Computed values

compound	space group	system	functional	remark	result	measured
trigonal AlIn$_2$N$_2$P	No. 156	-	MACE-MPA-0 (machine-learned potential)	-	softest optical mode frequency at q = 0 (negative if unstable) 52.35 cm⁻¹	-
tetragonal HfNiGeSi	No. 129	-	r²SCAN	-	calculated band gap E$_g$ 0.0 eV	-
tetragonal Ba$_2$Zn$_7$Cd	No. 115	-1% strain applied along the [110] axis	SevenNet-0 (machine-learned potential)	-	elastic strain energy 0.123 meV per atom; uniaxial stress (tension positive) -0.168 GPa	-
rhombohedral NiPt$_2$Cu$_4$	No. 160	-	SevenNet-0 (machine-learned potential)	-	Voigt–Reuss–Hill shear modulus 33.86 GPa; Hill Young's modulus E$_H$ 95.10 GPa; c$_{11}$ 265.8 GPa; c$_{12}$ 147.9 GPa; c$_{13}$ 105.5 GPa; c$_{33}$ 246.7 GPa	-
Cu2NiO2	C2/c	spins up-down-up-down	LDA+U	-	largest atomic spin magnetic moment 1.520 μ_B; energy relative to the FM-initialized state 10.94 meV per Ni atom	-
tetragonal Nb$_5$Se$_4$	No. 87	-	GGA-PBEsol	-	DOS within ~0.2 eV of E$_F$ 0.533 states/eV per atom	-
full-Heusler MnNi$_2$Sb	-	-	GGA-PBEsol	-	DOS within ~0.2 eV of E$_F$ 0.550 states/eV per atom; average v$_F$ 4.542 10⁵ m/s; spin polarization near the Fermi level -11.16 %; c$_{11}$ 160.6 GPa; c$_{12}$ 160.7 GPa; c$_{44}$ 83.22 GPa	-
monoclinic MoVPt$_2$Se$_8$	No. 10	-	GAM	doubtful: it includes the strain energy of another functional's geometry	formation energy 0.0 eV/atom	-
NbWRu2Ni4Si10	C2	-	MACE-MPA-0 (machine-learned potential)	without LO-TO splitting	highest phonon wavenumber at q = 0 (without LO–TO splitting) 347 cm⁻¹	-
Fe2Ni2OsIr7	Cmm2	-	HSE	-	net magnetization 0.9 μB per atom	-
rhombohedral Sr$_3$Nb$_2$O$_8$	No. 166	-	HSE	-	volume 16 Å³/atom	-
orthorhombic MnRh	No. 51	-	MS-B86bl	not the ground state; doubtful	DOS within ~0.2 eV of E$_F$ 0.883 states/eV per atom; average v$_F$ 3.642 10⁵ m/s	-
rhombohedral NbSnPtTe$_6$	No. 146	-2% equibiaxial strain in (0001)	r2SCAN+rVV10	-	volume 29 Å³/atom	-
Na2ScRuO6	P4/mmm	P4/mmm configuration, 67% heteroatomic pairs	r²SCAN	-	mass density 3.921 g/cm³; average nearest-neighbour interatomic distance 2.067 Å	-
TiFe3Ga2	P4/mmm	-	PET-OMat-S (machine-learned potential)	-	formation energy -0.2 eV/atom	-
orthorhombic Ag$_2$CoGeSe$_4$	No. 31	-	optB88-vdW	not the ground state	net magnetization 0.3 μB per atom	-
Ba2AlSnP	P2_1/m, no. 11	-	rSCAN	doubtful: it includes the strain energy of another functional's geometry	formation energy -0.9 eV/atom	-
tetragonal BaYFeNiO$_5$	No. 99	-	PET-OMat-S (machine-learned potential)	-	c$_{44}$ 42.65 GPa; ν$_{VRH}$ 0.302; longitudinal wave velocity of the polycrystalline aggregate 5.936 km/s; transverse wave speed c$_T$ in a polycrystalline solid 3.163 km/s; Debye temperature from elastic constants 445.3 K	-
monoclinic PtAgCu$_2$	No. 10	-	GGA-PBEsol	-	DOS within ~0.2 eV of E$_F$ 0.344 states/eV per atom; average v$_F$ 7.277 10⁵ m/s	-
tetragonal BaCaMnO$_4$	No. 107	+1% strain applied along the [001] axis	GGA-PBEsol	-	largest atomic spin magnetic moment 2.361 μ_B; elastic strain energy 0.379 meV per atom; uniaxial stress (tension positive) 0.905 GPa	-
1T-GeS$_2$	-	-	HSE06+D3(BJ)	doubtful: it includes the strain energy of another functional's geometry	formation energy -0.4 eV/atom	GeS2 (P21/c): formation enthalpy = -125 kJ/mol, or -0.431 eV per atom (at 298 K, by fluorine bomb calorimetry)
tetragonal MgPd$_6$Al	No. 123	-	PET-OMAD-S (machine-learned potential)	-	bulk modulus B 154 GPa	-
rhombohedral Mo$_6$Al$_7$	No. 166	-	TM	-	DOS within ~0.4 eV of E$_F$ 0.566 states/eV per atom	-
orthorhombic Ga$_2$TaSbO$_8$	No. 65	under 6 GPa	BLYP	-	calculated smallest valence-to-conduction band gap at the same k-point 1.809 eV	-
orthorhombic Ag$_2$Te$_2$O$_7$	No. 74	-0.75% equibiaxial strain in (001)	r²SCAN	-	calculated band gap E$_g$ 0.0 eV	-
cubic Hf$_2$Pt$_6$C	No. 225	-	PET-OMat-S (machine-learned potential)	-	volume 16 Å³/atom	-
L10 PtMn	-	+3% equibiaxial strain in (100)	LDA	-	net magnetization 0.0 μB per atom	-
orthorhombic Cs$_3$RbIr$_2$Cl$_2$Br$_{10}$	No. 25	-	r²SCAN	-	lattice parameter a 7.513 Å; b lattice parameter 7.538 Å; unit-cell edge length c 10.56 Å; mass density 4.827 g/cm³; average nearest-neighbour interatomic distance 2.736 Å; shortest Cs–X distance (X in the first shell) 3.731 Å	-
monoclinic Ti$_4$Rh$_4$As$_3$P	No. 6	-	HSE	-	formation energy -1.2 eV/atom	-
tetragonal AgCuAl$_2$S$_4$	No. 121	+1.5% equibiaxial strain in (001)	DD-RSH-CAM	-	calculated band gap E$_g$ 3.0 eV	-
tetragonal Li$_2$WS$_4$	No. 121	-	r²SCAN	doubtful: it includes the strain energy of another functional's geometry	formation energy -1.0 eV/atom	-
tetragonal TiCr$_2$Co$_9$	No. 123	-	optPBE-vdW	-	DOS within ~0.4 eV of E$_F$ 1.205 states/eV per atom	-